First-principles data

BaMgIn₃ in I4̄m2, biaxially strained by -1% in the (001) plane
functional: SevenNet-0 (machine-learned potential)
mean atomic volume: 30.4 Å3/atom

NbVFe in Imma, biaxially strained by +2.4% in the (010) plane
functional: PET-OMat-S (machine-learned potential)
mean atomic volume: 14.5 Å3/atom

BaSrHgSb₂ in Cmc2₁
functional: r2SCAN
mean atomic volume: 35.5 Å3/atom

Mg2Pb3S5 in R-3m, +1% uniaxial strain along [1-100]
functional: PBEsol
mean atomic volume: 22.4 Å3/atom

Au6TeSe6 in R-3m
functional: r2SCAN
mean atomic volume: 23.7 Å3/atom

Ba3BPO3 in P63/mmc
functional: MACE-MPA-0 (machine-learned potential)
mean atomic volume: 22.4 Å3/atom
observed: volume 22.13 Å³/atom (diffraction)

WMo₂Se₂Te₄ in P3m1
functional: optB88-vdW
mean atomic volume: 25.8 Å3/atom

YRhC₂ in Amm2, -1% uniaxial deformation along [010]
functional: r²SCAN+D3(BJ)-ATM+SOC
mean atomic volume: 13.2 Å3/atom

SrPtGaSn₂ in Fmm2
functional: r2SCAN
mean atomic volume: 24.2 Å3/atom

pyrite-type silica in Pa3̄
functional: PBEsol
mean atomic volume: 7.4 Å3/atom
observed: SiO2 (P3221): volume 12.57 Å³/atom (diffraction)

Ag₂Zn₂TeO₆ in C2/m, at a pressure of 16 GPa
functional: OFR2
mean atomic volume: 11.3 Å3/atom

HfMoGe in Pnma, +1.5% uniaxial strain along [010]
functional: r2SCAN
mean atomic volume: 17.2 Å3/atom